Simulation summary

CdCl2 (space group R-3m), sheet, 1 layer; WC (remark: doubtful: it includes the strain energy of another functional's geometry); E_f: -1.1 eV atom⁻¹
SnSi4C3Ge2 (space group Cm); rSCAN; density of states within about 0.4 eV of the Fermi energy: 0.173 states/eV per atom
Mg2SiGeO6 (space group R3); r²SCAN+rVV10; E_f: -2.8 eV atom⁻¹
ordered NiGe0.5Si0.5(100) slab (space group Pmn21), 5.1 Å film; DFT-PBE; density of states within about 0.2 eV of the Fermi energy: 0.441 states/eV per atom
HgMg2(100) slab (space group Pnma), 12.2 Å film; DFT-PBE (remark: doubtful: it includes the strain energy of another functional's geometry); surface energy γ: 0.6 J m⁻²
NiCoSi4(11-20) slab (space group R-3m), 5.7 Å film; DFT-PBEsol; avg. NN distance r_NN: 2.296 angstrom; slab thickness d between the centres of the outermost atoms: 3.833 angstrom; minimum distance between any two atoms: 2.280 angstrom
SnCoAg2(100) slab (space group P4/nmm), 8.2 Å film; DFT-PBE; calculated electronic band gap: 0.0 eV
MnP-type NiSi (space group Pnma), (001) surface, 13.7 Å film; DFT-PBE; density of states within about 0.2 eV of the Fermi energy: 0.377 states/eV per atom
NaLi3Cl4 (space group Pm-3m); PET-MAD-S 1.6+D3(BJ) (machine-learned potential) (remark: doubtful: the cell and its end members may not have kept one structure); energy of mixing ΔE_mix (reference states: NaCl and LiCl, both in space group Fm-3m): 29.57 meV per atom
AgSbBr4 (space group P2/m), two-dimensional structure, 3 layers; SCAN; ionization potential: 6.3 eV
Sn2GeSTe2 (space group P3m1); DFT-PBE; unit cell dimension a: 4.286 angstrom; unit-cell edge length c: 10.95 angstrom
hexagonal InGaO3 (space group P63/mmc); DFT-PBEsol; unit cell dimension a: 3.325 angstrom; unit-cell edge length c: 12.04 angstrom [experimental value: a = 3.31, c = 12.039 Å (diffraction)]
RuMn2Ge(100) slab (space group Ama2), 6.1 Å film; PET-OMat-S (machine-learned potential); surface energy γ: 1.7 J m⁻²
IrMnBr6 (space group C2/c); rev-vdW-DF2; theoretical density: 5.630 g/cm³; avg. NN distance r_NN: 2.477 angstrom; unit cell dimension a: 12.35 angstrom; b: 11.18 angstrom; unit-cell edge length c: 6.352 angstrom; conventional unit-cell parameter β: 102.1 degrees
1T-TiSe2, neutral selenium vacancy defect (VSe), 27-atom cell; PBE+D3(BJ); average outward movement of the atoms coordinating the defect site: 0.268 angstrom; largest displacement of a host atom: 0.270 angstrom
rock-salt LiCl (space group Fm-3m), (001) surface, 7.6 Å film; PET-MAD-S 1.6 (machine-learned potential); surface energy γ: 0.2 J m⁻²